{"compound": "ZrCl4", "space_group": "P2/c, monoclinic", "method": "HSEsol", "volume per atom [Å³/atom]": 30.8, "measured": "volume 27.82 Å³/atom (diffraction)"}
{"compound": "LaTi2Al20", "space_group": "Fd-3m, cubic", "method": "AM05", "volume per atom [Å³/atom]": 17.0, "measured": "volume 17.52 Å³/atom (298 K, diffraction)"}
{"compound": "Ba2SmInSe5", "space_group": "Cmc2_1, orthorhombic", "method": "revPBE", "volume per atom [Å³/atom]": 32.4, "measured": "volume 29.67 Å³/atom (153 K, diffraction)"}
{"compound": "CrC6O6", "space_group": "Pnma, orthorhombic", "method": "GGA-PBE", "volume per atom [Å³/atom]": 19.7, "measured": "volume 15.90 Å³/atom (diffraction)"}
{"compound": "MnB4", "space_group": "P2_1/c, monoclinic", "method": "LDA", "volume per atom [Å³/atom]": 6.9, "measured": "MnB4 (C2/m): volume 7.33 Å³/atom (diffraction)"}
{"compound": "B2 LaAg", "method": "PBE0", "volume per atom [Å³/atom]": 28.3, "measured": "volume 26.58 Å³/atom (diffraction)"}
{"compound": "Cs3Bi2I6Cl3", "space_group": "P-3m1, trigonal", "method": "r2SCAN0", "volume per atom [Å³/atom]": 43.1}
{"compound": "rutile CrO2", "method": "optB88-vdW", "volume per atom [Å³/atom]": 9.6, "measured": "volume 9.50 Å³/atom (diffraction)"}
{"compound": "antifluorite Mg2Ge", "method": "optB88-vdW", "volume per atom [Å³/atom]": 21.7}
{"compound": "BaLa2ZnO5", "space_group": "I4/mcm, tetragonal", "method": "r2SCAN+D3", "volume per atom [Å³/atom]": 15.2, "measured": "volume 15.38 Å³/atom (diffraction)"}
{"compound": "MgFe2O4", "space_group": "Imma, orthorhombic", "method": "LAK", "volume per atom [Å³/atom]": 10.6, "measured": "MgFe2O4 (P4122): volume 9.98 Å³/atom (diffraction)"}
{"compound": "Rb2Zn3(SeO3)4", "space_group": "P2_1/c, monoclinic", "method": "r²SCAN", "volume per atom [Å³/atom]": 17.7, "measured": "volume 17.32 Å³/atom (293 K, diffraction)"}
{"compound": "Pb2VO2(SeO3)2Cl", "space_group": "P21", "method": "optB88-vdW", "volume per atom [Å³/atom]": 15.9, "measured": "volume 15.75 Å³/atom (293 K, diffraction)"}
{"compound": "full-Heusler Co2MnSi", "method": "r2SCAN+D3", "volume per atom [Å³/atom]": 10.7, "measured": "volume 11.09 Å³/atom (diffraction)"}
{"compound": "NaAlGe", "space_group": "P4/nmm, tetragonal", "method": "LDA", "volume per atom [Å³/atom]": 20.2, "measured": "volume 21.46 Å³/atom (diffraction)"}
{"compound": "YNi2B2C", "space_group": "I4/mmm, tetragonal", "method": "r2SCANh", "volume per atom [Å³/atom]": 10.7}
{"compound": "KInS2", "space_group": "C2/c, monoclinic", "method": "rVV10", "volume per atom [Å³/atom]": 28.4, "measured": "volume 27.91 Å³/atom (diffraction)"}
{"compound": "Li2GeO3", "space_group": "Cmc21", "method": "HSE06+D3", "volume per atom [Å³/atom]": 10.2, "measured": "volume 10.66 Å³/atom (diffraction)"}
{"compound": "VOCl", "space_group": "Pmmn", "method": "HSEsol", "volume per atom [Å³/atom]": 17.1, "measured": "volume 16.44 Å³/atom (diffraction)"}
{"compound": "FeB-type TiB", "method": "rVV10", "volume per atom [Å³/atom]": 10.7, "measured": "volume 10.67 Å³/atom (diffraction)"}
{"compound": "YGa", "space_group": "Cmcm, orthorhombic", "method": "rVV10", "volume per atom [Å³/atom]": 24.3, "measured": "volume 23.79 Å³/atom (diffraction)"}
{"compound": "Tl2SnS3", "space_group": "C2/m, monoclinic", "method": "vdW-DF2", "volume per atom [Å³/atom]": 31.4, "measured": "volume 27.15 Å³/atom (diffraction)"}
{"compound": "Al2SiO4(OH)2", "space_group": "Pnma", "method": "r²SCAN", "volume per atom [Å³/atom]": 8.1}
{"compound": "Co2TiGa", "space_group": "Fm-3m", "method": "HSE", "volume per atom [Å³/atom]": 12.7, "measured": "volume 12.50 Å³/atom (diffraction)"}